KLiTa2O6 in R3 by LAK => calculated direct band gap 3.572 eV
Cs2Zn2Cl3Br3 in P-6m2, (10-10) plane strained biaxially by -1.2% by PBE0@PBE => calculated electronic band gap 5.52 eV
RuIr2Ni in P3m1 by MACE-MPA-0 (machine-learned potential) (remark: without LO-TO splitting) => maximum zone-center phonon frequency (no LO-TO splitting) 236 cm-1
Si3H in P-3m1, (0001) plane strained biaxially by -2% by LDA => energy difference ΔE with respect to the unstrained lattice 8.904 meV/atom, avg. in-plane stress (+ = tension) -4.235 GPa
Ag2CuSb in Pmn21 by PBEsol => calculated electronic band gap 0.00 eV
antifluorite Rb2Te in Fm-3m by CHGNet 0.3.0 (machine-learned potential) => volume per atom 53.1 Å^3/atom
covellite cupric sulfide, pressurized to 2.5 GPa by SevenNet-l3i5 (machine-learned potential) => volume per atom 16.6 Å^3/atom [experiment: CuS (P63/mmc) at ambient pressure: volume = 16.96 Å³/atom (295 K, diffraction)]
GeSi7 in Amm2 by GFN1-xTB (tight binding) (remark: without LO-TO splitting) => maximum zone-center phonon frequency (no LO-TO splitting) 442 cm-1
LuPtBi in P4/nmm by PBEsol => volume per atom 25.2 Å^3/atom
AuAlGa in F-43m by LDA => mean density of states in a window of roughly ±0.2 eV centred on EF 0.286 states/eV per atom, average vF 11.69 10⁵ m/s, G_Hill 31.03 GPa, polycrystalline Young's modulus (Hill) 85.42 GPa, elastic modulus C11 141.1 GPa, elastic modulus C12 102.0 GPa
La2HfN2S2 in P-6m2 by r²SCAN => volume per atom 20.2 Å^3/atom
LaYAl2O6 in Imm2, +5.4% shear strain between [001] and [100] by PET-OMAD-S (machine-learned potential) => energy difference ΔE with respect to the unstrained lattice 7.345 meV/atom, shear stress 4.179 GPa
ThPd2Ge2 in I4/mmm by r²SCAN => compression modulus 139 GPa
BaSrF4 in R-3m by PBEsol => softest optical mode frequency at q = 0 (negative if unstable) 78.70 cm-1, average ε∞ 2.357, static refractive index n(0) averaged over directions 1.535, birefringence (ne − no) 0.000
MoO3, sheet, -1% uniaxial strain in its plane, at right angles to a shortest lattice vector by r²SCAN => ionisation energy 8.82 eV
fluorite-type platinum dialuminide, (001) in-plane biaxial strain of +2%, no out-of-plane cell relaxation by MACE-MPA-0 (machine-learned potential) (remark: without LO-TO splitting) => maximum zone-center phonon frequency (no LO-TO splitting) 269 cm-1